DFT results

When fergusonite LaNbO4 in C2/c is calculated with B3LYP, the calculated minimum direct band gap is 6.17 eV. In experiments on LaNbO4 (C2/c), the band gap is 4.35 eV (monoclinic fergusonite, powder, UV-vis diffuse reflectance). When BaZnP₂O₇ (barium zinc diphosphate) in P1̄ is calculated with HSE06+D3, the unit-cell parameter a is 5.293 Å, the lattice parameter b is 7.245 Å, the cell length c is 7.522 Å, the unit cell angle ∠(b, c) is 102.53 deg, the lattice parameter β is 92.32 deg and the lattice angle γ is 94.16 deg. We ran PET-OMATPES (a learned potential that was trained on r2SCAN), at its own relaxed structure and not DFT's on witherite (barium carbonate) in Pnma and found that its V/N is 15.2 Å³/atom. Experimentally, BaCO3 (Pnma) has a volume of 15.19 Å³/atom (diffraction). We ran r2SCANh on IrSe₂ (iridium(IV) selenide) in Pnma (on the r2SCAN structure) and found that its calculated VBM–CBM gap is 0.70 eV. As measured, IrSe2 (Pnma) has an optical gap of 1.0 eV (298 K, approximate). We ran vdW-DF2 on Cu2MgSiS4 in Pmn21 and found that its unit-cell parameter a is 7.718 Å, its lattice parameter b is 6.660 Å and its cell length c is 6.376 Å. Experiment gives it a = 7.563, b = 6.448, c = 6.179 Å (293 K, diffraction, on the paper's own axes). When phenacite (beryllium orthosilicate) is calculated with revPBE+D3, the static dielectric constant κ is 6.1. Experiment gives it a static permittivity of 6.21 (phenakite). We ran optB88-vdW on NaCl-type barium monosulfide and found that its ΔEf is -2.31 eV/atom. In the lab, it shows a formation enthalpy of -110 kcal/mol (298 K). When LuNi₂B₂C (lutetium nickel borocarbide) in I4/mmm is calculated with AM05, the elastic stiffness c33 is 327 GPa, the elastic stiffness c44 is 59.5 GPa and the elastic stiffness c66 is 155 GPa. Measurements on it find a C33 of 306.8 GPa (77 K, ultrasonic phase method), a C44 of 59.7 GPa (77 K, ultrasonic phase method) and a C66 of 157.1 GPa (77 K, ultrasonic phase method). We ran revPBE on hcp Y in P63/mmc and found that its polycrystalline shear modulus G is 25.7 GPa, its Young's modulus of a randomly oriented polycrystal is 63.3 GPa, its polycrystalline Poisson's ratio ν is 0.232, its elastic stiffness c11 is 74.7 GPa, its elastic stiffness c12 is 24.3 GPa and its elastic stiffness c13 is 19.6 GPa. In experiments on it, the shear modulus is 26.18 GPa (298 K, average of experimental values), the Young's modulus is 66.3 GPa (derived from other measured elastic data), the Poisson's ratio is 0.265 (hcp, production-grade metal), the C11 is 77.9 GPa (295 K, measured values compiled by Hearmon), the C12 is 28.5 GPa (single crystal, 300 K) and the C13 is 21 GPa (hcp, single crystal, 300 K). When B33 NiZr in Cmcm is calculated with PBE, the V/N is 16.8 Å³/atom. As measured, it has a volume of 16.65 Å³/atom (diffraction). When beta-pyrochlore CsO₆Os₂ is calculated with r2SCAN, the cohesive energy (Ec) is 5.13 eV/atom. We ran PET-OMAD, Reuss's bound at 300 K, on a structure that the potential relaxed and DFT didn't on BaMgF₄ (barium magnesium tetrafluoride) in Cmc2₁ and found that its bulk elastic modulus is 54 GPa. In experiments on it, the bulk modulus is 60.65 GPa (orthorhombic, 293 K, adiabatic, Hill average of measured single-crystal constants, ultrasonic pulse).